As4HfNiPd3Zr2 (Pm) / r2SCAN / bulk modulus: 136 GPa
MnMoNbW (F-43m) / r2SCAN / unscreened Drude plasma energy: 3.27 eV / lowest-energy plasmon: 11.07 eV / plasmonic figure of merit −ε′/ε″ at 633 nm: 0.01 / solar absorptance at zero transmittance: 35 % / visible transmittance T_vis at a film thickness of 10 nm: 12 % / mean imaginary dielectric constant ε₂ due to interband transitions at wavelengths of 800 to 2500 nm: 58
Cl18Cs2PbTa6 (R-3) / r2SCAN / cell volume per atom: 25.9 Å³ per atom [experiment: volume 24.98 Å³/atom (diffraction)]
B2Ba2O6Sr (C2/m) / r2SCAN / bulk modulus: 81 GPa